DFT results

crystal & space group & system & functional & remark & result & experimental value \\
\hline
CrPd$_2$Rh & #123 & - & r²SCAN & doubtful & magnetic moment 0.58 μB per atom & - \\
Fe$_3$CoCr$_8$O$_{16}$ & #115 & - & PBE+U & - & lattice constant a 6.038 Å; c 8.490 Å & - \\
NbW & #123 & - & RPA@r2SCAN & - & formation enthalpy -0.03 eV/atom & - \\
ScCo$_2$C & #180 & - & r²SCAN & - & lattice constant a 4.706 Å; c 7.046 Å; mass per unit volume 6.444 g/cm^3; nearest-neighbor distance averaged over all atoms 2.051 Å; shortest bond length from C to its first coordination sphere 1.858 Å; first-shell C bond distance (max.) 1.858 Å & - \\
Ti2S3 & R-3 & +1.5% uniaxial strain along [11-20] & r²SCAN & - & lattice constant a 5.962 Å; c 17.24 Å; mass per unit volume 3.573 g/cm^3; nearest-neighbor distance averaged over all atoms 2.451 Å; shortest bond length from S to its first coordination sphere 2.445 Å; first-shell S bond distance (max.) 2.486 Å & unstrained Ti2S3 (phase not stated): density 3.584 g/cm³ \\
TiSe$_2$ & #186 & -1.6% biaxial strain in the (0001) plane & rev-vdW-DF2 & - & theoretical E$_g$ 0.00 eV & unstrained TiSe2 (1T, normal state (1x1x1), P-3m1): band gap 0.08 eV (300 K, ARPES) \\
YNiAl$_3$ & #62 & +0.75% uniaxial strain along [010] & PET-OMAD-S (machine-learned potential) & - & strain energy 0.425 meV atom⁻¹; uniaxial stress (tension positive) 1.048 GPa & - \\
CoPd$_3$Sn$_4$ & #164 & - & BLYP & - & theoretical E$_g$ 0.00 eV & - \\
C14H24N2NiO15P4 & C2/c & at 0.5 GPa & r2SCAN+rVV10 & without LO-TO splitting & ω$_{max}$(Γ) 3422 cm⁻¹ & - \\
Rh$_3$Zn$_2$As & #164 & - & rSCAN & doubtful: it includes the strain energy of another functional's geometry & formation enthalpy -0.45 eV/atom & - \\
SrWAs3 & C2/m & - & vdW-DF-cx & doubtful: it includes the strain energy of another functional's geometry & formation enthalpy -0.14 eV/atom & - \\
TlAlF6 & R-3 & - & r²SCAN & - & formation enthalpy -2.93 eV/atom & - \\
Ag$_8$Zr & #139 & - & PBEsol+SOC & - & DOS within ~0.2 eV of E$_F$ 0.644 states/eV per atom & - \\
ZnTe & Pnma & at 1 GPa & r²SCAN & - & theoretical E$_g$ 1.42 eV & ZnTe (phase not stated) at ambient pressure: band gap 2.37 eV (80 K, direct) \\
Cs2CeI6 & Fm-3m & - & PET-OMat-S (machine-learned potential) & - & formation enthalpy -1.54 eV/atom & - \\
Mg4AuCu2Al & C2/m & +0.75% shear strain between [100] and [010] & MS-B86bl & - & DOS within ~0.2 eV of E$_F$ 0.277 states/eV per atom & - \\
VW & R-3m & - & MS-B86bl & - & V/N 15.0 A^3/atom & - \\
C$_6$H$_{28}$N$_6$S$_6$Sn$_2$ & #2 & - & PBEsol+D3 & - & theoretical E$_g$ 2.77 eV & - \\
Cd2Mn2SSe3 & P1 & -1.2% uniaxial strain along [001] & HSE & - & harmonic mean of the directional hole effective masses 0.612 m_e; maximum site-projected spin moment 4.485 Bohr magnetons & - \\
RhGe$_4$ & #152 & - & r²SCAN & - & incompressibility 109 GPa & - \\
W$_3$SiC & #63 & - & PET-OMAD-S (machine-learned potential) & - & min. optical phonon freq. at Γ (imag. as negative) 59.27 cm⁻¹ & - \\
NaLiV$_2$S$_4$ & #164 & - & PBEsol+DMFT & - & largest long-lived d-shell local moment in the paramagnetic state 0.030 Bohr magnetons; max. instantaneous d moment 1.821 Bohr magnetons & - \\
Sc$_2$Co$_3$Sn$_2$ & #160 & - & BEEF-vdW & doubtful: it includes the strain energy of another functional's geometry & formation enthalpy -0.40 eV/atom & - \\
Cs$_2$Rb$_2$KCuAs$_2$ & #166 & - & MACE-MPA-0 (machine-learned potential) & - & V/N 37.2 A^3/atom & - \\